Simulation summary

PBE gives Hg1 Pb1 S2 (P3m1, no. 156) a formation energy of -0.24 eV per atom.
PBE predicts that Al4 Ni3 Pt1 (P4/mmm, no. 123) has a volume of 12.8 Å³ per atom.
PBE+D3(BJ) gives Nb4S3Se3Te2 (P3m1) (remark: doubtful) a density of states within about 0.4 eV of the Fermi level of 0.775 states/eV per atom.
PBE+D3(BJ) gives In3GaSe4 (P3m1) a volume of 28.0 Å³ per atom.
LDA gives silver tetrachlorogallate (AgGaCl4) (C2/m, no. 12) a mean electron effective mass of 0.43 electron masses.
HSEsol predicts that ScAlN2 (Pm) has a computed band gap of 1.80 eV.
PET-OMat-S (machine-learned potential) gives A7 antimony (biaxially strained by -2.4% in the (0001) plane) (remark: without LO-TO splitting) a highest zone-center phonon frequency of 155 cm⁻¹. In experiments on unstrained Sb (R-3m), the highest zone-centre phonon is 150.8 cm⁻¹ (single crystal, 290 K, femtosecond pump-probe reflectivity).
r2SCAN gives Ca2TiRuO6 (Fm-3m) a density of states at the Fermi level of 0.207 states/eV per atom, a spin polarisation near the Fermi level of -100 % and a largest spin moment on one atom of 1.126 μB.